First-principles data

compound & symmetry & system & method & remark & result & experiment \\
\hline
tetragonal CsNaMg$_{2}$P$_{2}$ & P4mm & - & SCAN & - & calculated E$_{g}$ 1.52 eV & - \\
tetragonal K$_{2}$CaTa$_{2}$O$_{7}$ & I4/mmm & - & PBEsol & without LO-TO splitting & ω$_{max}$(Γ) 800 cm⁻¹ & - \\
tetragonal Ta$_{2}$NbNi & P4/mmm & - & HSE06 & - & ΔE$_{f}$ -0.02 eV per atom & - \\
trigonal Sn$_{2}$PtSe$_{6}$ & P-3m1 & - & SCAN+rVV10 & - & ΔE$_{f}$ -0.40 eV per atom & - \\
cubic spinel zinc silicate & - & - & rigid-ion Morse (force field) & - & average volume per atom 9.4 A^3/atom & Zn2SiO4 (R-3): volume 12.52 Å³/atom (diffraction) \\
trigonal CTiV & P-3m1 & superlattice with 4/4 periodicity & TM & doubtful: the cell isn't fully relaxed & average volume per atom 11.8 A^3/atom & - \\
RbIn2ClBr2 & I4/mmm & - & GW (G0W0@r2SCAN) & - & calculated E$_{g}$ 3.13 eV & - \\
Zn5S2Se2Te & R3m & -1.5% biaxial strain in the (10-10) plane & MACE-MPA-0 (machine-learned potential) & without LO-TO splitting & ω$_{max}$(Γ) 317 cm⁻¹ & - \\
P8SeS3 & P1 & - & HSE06+D3(BJ) & - & orientationally averaged effective hole mass (harmonic average) 0.618 m₀; frequency of the highest optical mode at Γ in the computed cell 544.0 cm⁻¹; energy relative to the composition-weighted average of P$_{2}$Se and P$_{2}$S in their C2/m forms 0.523 meV atom⁻¹ & - \\
tetragonal HfPdCu & P4/nmm & - & PBEsol & - & frequency of the lowest Γ-point optical mode (negative values denote imaginary frequencies) 75.68 cm⁻¹; phonon-limited basal-plane resistivity at 300 K 11.55 μΩ·cm; phonon contribution to the c-axis resistivity at 300 K 17.96 μΩ·cm; electron-phonon coupling constant λ 0.226; mean free path of electrons at 300 K 14.96 nm & - \\
rhombohedral cobalt trifluoride & R-3c & - & r2SCAN & doubtful & lattice parameter a 5.002 Å; c-axis length 12.98 Å & a = 5.035, c = 13.22 Å (VF3 type) \\
trigonal GeSb$_{4}$STe$_{6}$ & P-3m1 & - & r2SCAN+rVV10 & doubtful: the gap is so narrow that the bands may be inverted & m$_{e}$* 0.12 m₀ & - \\
orthorhombic TiPtPd$_{2}$ & Cmcm & - & AM05 & doubtful: it includes the strain energy of another functional's geometry & ΔE$_{f}$ -0.74 eV per atom & - \\
Mo2RuNi & Cmmm & - & PBEsol & - & near-Fermi-level density of states (DOS, window half-width ≈ 0.2 eV) 0.778 states/eV per atom; average Fermi velocity 4.270 10⁵ m/s; Hill-averaged shear modulus G$_{H}$ 118.9 GPa; VRH Young's modulus 312.9 GPa; free-carrier plasma energy averaged over all directions 6.357 eV; ⟨ρλ⟩ (orientational average) 7.256 10⁻¹⁶ Ω m² & - \\
monoclinic Hg$_{2}$Br$_{3}$I & Cm & 2 GPa & HSE06+D3 & - & frequency of the lowest Γ-point optical mode (negative values denote imaginary frequencies) 14.25 cm⁻¹ & - \\
monoclinic Zr$_{2}$S$_{3}$Se & Pm & - & vdW-DF-cx & - & m$_{e}$* 0.51 m₀ & - \\
tetragonal NbRh$_{3}$Ga$_{2}$ & P4/mmm & - & PBEsol+DMFT & - & largest screened d-shell local moment in the paramagnetic phase 0.096 μB; largest instantaneous d-shell magnetic moment 1.720 μB; mass enhancement m*/m 1.119 & - \\
AgCuF6 & R-3 & +2.4% biaxial strain in the (11-20) plane & r2SCAN+D4 & - & average volume per atom 12.6 A^3/atom & - \\
orthorhombic InGa$_{3}$As$_{4}$ & Amm2 & - & r2SCAN & without LO-TO splitting & ω$_{max}$(Γ) 256 cm⁻¹ & - \\
ZrSn2 & I4/mcm & - & PBEsol & - & near-Fermi-level density of states (DOS, window half-width ≈ 0.2 eV) 0.504 states/eV per atom; elastic modulus C$_{11}$ 54.32 GPa; elastic modulus C$_{12}$ 64.79 GPa; elastic modulus C$_{13}$ 30.18 GPa; elastic modulus C$_{33}$ 101.4 GPa; elastic modulus C$_{44}$ 42.06 GPa & - \\
NaCaInF6 & P3 & - & vdW-DF-cx & - & m$_{e}$* 0.60 m₀ & - \\
K2MgTe2 & Ibam & - & MGGAC & - & orientationally averaged effective hole mass (harmonic average) 2.029 m₀ & - \\
tetragonal Cd$_{4}$AsPAt$_{2}$ & I-4 & - & SCAN & - & calculated E$_{g}$ 0.76 eV & - \\
monoclinic AuAgIn$_{4}$ & P2/m & using the AuAgSn$_{4}$ cell parameters & optPBE-vdW & - & near-Fermi-level density of states (DOS, window half-width ≈ 0.2 eV) 0.426 states/eV per atom & - \\
hexagonal SrNi & P6$_{3}$/mmc & using the BaNi cell parameters & v2-sregTM & - & largest single-site spin moment (m$_{max}$) 0.570 μB & - \\
Ca2Fe2OS2F2 & I4/mmm & - & HSE06 & - & net magnetization 0.89 μ_B/atom & - \\
tetragonal Al$_{3}$PAs$_{2}$ & I4/mmm & - & HSE06 & - & calculated E$_{g}$ 0.00 eV & - \\
Fe3Si & Fm-3m & -3.6% uniaxial strain along [110] & r2SCAN+rVV10 & - & near-Fermi-level density of states (DOS, window half-width ≈ 0.2 eV) 0.685 states/eV per atom; average Fermi velocity 4.059 10⁵ m/s; degree of spin polarisation around E$_{F}$ -40.17 %; largest single-site spin moment (m$_{max}$) 2.652 μB; E(ε) − E(0) 2.672 meV atom⁻¹; uniaxial stress σ (positive in tension) -2.007 GPa & unstrained Fe3Si (DO3, Fm-3m): ordered moment 2.23 μB (for Fe, D site, 8 nearest Fe neighbours, neutron diffraction) \\
tetragonal CsRbMg$_{2}$As$_{2}$ & P4mm & - & r2SCAN & - & crystallographic density D$_{x}$ 3.843 g/cc; average nearest-neighbour interatomic distance 3.019 Å; lattice parameter a 4.617 Å; c-axis length 8.449 Å; average As-site bond length (4 nearest neighbors) 2.723 Å & - \\
TaAlSn & Imma & - & LDA & doubtful: it includes the strain energy of another functional's geometry & energy relative to the composition-weighted average of TaSn$_{2}$ and TaAl$_{2}$ in their I4/mcm forms 35.66 meV atom⁻¹ & - \\
chalcopyrite silver indium sulfide & I-42d & -1% uniaxial deformation along [100] & HISS & without LO-TO splitting & ω$_{max}$(Γ) 349 cm⁻¹ & - \\
monoclinic K$_{2}$CaSn$_{2}$S$_{4}$ & C2/m & +2.4% (100) biaxial strain & MGGAC & - & calculated E$_{g}$ 1.59 eV & - \\